formula	symmetry	case	functional	result	experiment
ordered LiFeP₀.₅As₀.₅	P4mm, #99	FM ordering	DFT (PBE)	ΔHf -0.6 eV atom⁻¹	-
Zn2Sc2S5	P-3m1	-	PBE+D3(BJ)	frequency of the lowest Γ-point optical mode (negative values denote imaginary frequencies) 48.61 cm-1	-
Ba₂SnTiO₆	Amm2, #38	uniaxially strained by +1.5% along [001], zero transverse strain	HSE06+D3(BJ)	computed direct gap Eg,dir 4.238 eV	-
boron nitride (BN)	F-43m, #216	-	DFT (PBE)	computed direct gap Eg,dir 8.854 eV	BN (hexagonal (h-BN), P63/mmc): smallest direct gap = 6.45 eV (film, doped, 300 K, photocurrent excitation spectroscopy)
ordered Hf₀.₅Ti₀.₅O₂	P4/mmm, #123	-	DFT (PBE)	computed direct gap Eg,dir 1.468 eV	-
ThZn2	P6/mmm	+3.6% shear strain between [1-100] and [11-20]	r2SCAN meta-GGA	average DOS within approximately ±0.2 eV of the Fermi level 1.038 states/eV per atom; average vF 3.456 10⁵ m/s; energy difference ΔE with respect to the unstrained lattice 4.653 meV per atom; tangential stress 1.904 GPa	-
PbF2	Fm-3m	-	AM05	volume per atom 17 Å3/atom	volume = 17.38 Å³/atom (diffraction)
Ir2TlGe2	P-3m1	-	DFT (PBEsol)	DOS at EF 0.247 states/eV per atom	-